AM05 predicts that Ir3In (space group Pm-3m) has a volume of 15.2 Å³ per atom. PBE gives In3PAsSb (space group Imm2) a volume of 30.4 Å³ per atom. PBE+D3 predicts that Sb2SSe2 (space group P3m1) (at 3 GPa) has a volume of 25.3 Å³ per atom. PET-OMat-S (machine-learned potential) gives CaCd2Zn3O6 (space group P3m1) a volume of 14.8 Å³ per atom. PET-MAD-S 1.6 (machine-learned potential) gives VWC2 (space group R-3m) a volume of 9.7 Å³ per atom. BLYP gives WCoGe (space group P3112) a volume of 14.6 Å³ per atom. MACE-MPA-0 (machine-learned potential) predicts that SiGe (space group Pm) (-2% uniaxial strain along [001]) has a volume of 21.5 Å³ per atom. MACE-MPA-0 (machine-learned potential) gives hcp Cd a volume of 23.0 Å³ per atom. In the lab, Cd (P63/mmc) shows a volume of 21.59 Å³/atom (diffraction). MACE-MPA-0 (machine-learned potential) predicts that BaCo2As2 (space group I4/mmm) (+4.5% biaxial strain in the (001) plane) has a volume of 20.5 Å³ per atom. rSCAN gives cubic perovskite SrNbO3 (space group Pm-3m) a volume of 13.1 Å³ per atom. In the lab, SrNbO3 (Pnma) shows a volume of 13.07 Å³/atom (diffraction). LDA gives Ti3Sn (space group Pm-3m) a volume of 16.9 Å³ per atom. rev-vdW-DF2 predicts that Sc2Ge2Se5 (space group P-3m1) has a volume of 23.5 Å³ per atom.